{"formula": "tetragonal CrRh4NiGa2", "sg": "P4/mmm", "xc": "optB86b-vdW", "net magnetization [Bohr magnetons per atom]": 0.43}
{"formula": "Ti2MnFe", "sg": "Fm-3m", "xc": "DFT-r2SCAN", "remark": "doubtful", "net magnetization [Bohr magnetons per atom]": 0.17}
{"formula": "Ca2RhZnO6", "sg": "C2/m", "case": "at 5 GPa", "xc": "MGGAC", "net magnetization [Bohr magnetons per atom]": 0.30}
{"formula": "trigonal MgCoZn4O6", "sg": "P3", "xc": "DFT-PBEsol", "net magnetization [Bohr magnetons per atom]": 0.25}
{"formula": "tetragonal MnCoGe", "sg": "I4mm", "xc": "WC", "net magnetization [Bohr magnetons per atom]": 0.99, "experiment": "MnCoGe (Pnma): net moment 1.38 μB/atom"}
{"formula": "orthorhombic Fe4PtNi", "sg": "Cmmm", "case": "-1.6% (001) biaxial strain", "xc": "MVS", "net magnetization [Bohr magnetons per atom]": 2.09}
{"formula": "C15 TaCo2", "xc": "LAK", "net magnetization [Bohr magnetons per atom]": 1.20}
{"formula": "tetragonal Ti2Mn2Ir2AlGe", "sg": "P-4m2", "xc": "DFT-r2SCAN", "net magnetization [Bohr magnetons per atom]": 0.12}